Calculated properties

DD-RSH-CAM gives InPS4 [I-4] (+1.5% uniaxial strain along [001], other dimensions held) a calculated smallest direct gap of 4.161 eV. In the lab, unstrained InPS4 (I-4) shows a band gap of 3.44 eV. HSE06 predicts that Ba3Bi2Se6 [R-3m] has a calculated smallest direct gap of 0.998 eV. LDA+SOC predicts that SnS2 (tin(IV) sulfide) [Fd-3m] has a calculated smallest direct gap of 1.182 eV. Experiment gives SnS2 (CdI2 type, P-3m1) a smallest direct gap of 2.88 eV (single crystal, forbidden direct transitions, optical absorption). HSE06 gives Si3Ge2Sn [Imm2] a calculated smallest direct gap of 0.849 eV. DD-PBE0 gives WMo2Se2Te4 [P-6m2] (-3% isotropic strain within the (0001) plane) a calculated smallest direct gap of 1.224 eV. HSE06 predicts that ordered GaP0.25As0.25Sb0.5 [Pmm2] (uniaxially strained by -0.75% along [010]) has a calculated smallest direct gap of 0.694 eV, an energy relative to the unstrained cell of 0.492 meV/atom and a uniaxial stress, positive in tension of -0.837 GPa. GW (G₀W₀@HSE06) predicts that LaScTa2O8 [C2] (-3% biaxial (100) strain at constant perpendicular cell length) has a calculated smallest direct gap of 6.065 eV. N12-SX gives hexagonal gallium(III) nitride a calculated smallest direct gap of 3.448 eV. When it is measured, the band gap is 3.4 eV (wurtzite, optical). PBEsol gives columbite titania (uniaxially strained by +2.4% along [010], zero transverse strain) a calculated smallest direct gap of 2.644 eV. Measurements on unstrained TiO2 (anatase, I41/amd) find a smallest direct gap of 3.5 eV. mTASK gives CdGeAs2 [I-42d] (on the lattice of ZnGeAs2) a calculated smallest direct gap of 1.350 eV. In experiments on unstrained CdGeAs2 (I-42d), the band gap is 0.53 eV. evGW@r2SCAN gives MgCN2 (magnesium cyanamide) [R-3m] (-2% isotropic strain within the (0001) plane) a calculated smallest direct gap of 7.618 eV. GW (G₀W₀@r2SCAN) predicts that AlSiCN [P3m1] (at p = 8 GPa) has a calculated smallest direct gap of 6.191 eV.